Computed values

MACE-MPA-0 (machine-learned potential) run on gallium antimonide-I finished: ΔEf = -0.2 eV atom⁻¹ [measured: formation enthalpy -41.9 kJ/mol]
LAK run on ordered CsBr0.5Cl0.5 (space group R-3m), (11-20)-oriented surface, 7.5 Å slab (remark: doubtful: it includes the strain energy of another functional's geometry) finished: surface energy σ = 0.2 J/m2
DFT (PBE) run on CaCdF4 (space group P4/mmm), (101) surface, 12.7 Å film finished: conduction band minimum below the vacuum level = 3.9 eV
DFT-LDA run on Na3LiH8O4Cl4 (space group C2/m) (remark: doubtful: it includes the strain energy of another functional's geometry) finished: mixing energy relative to LiH2OCl and NaH2OCl in the Cmcm structure = 2.436 meV per atom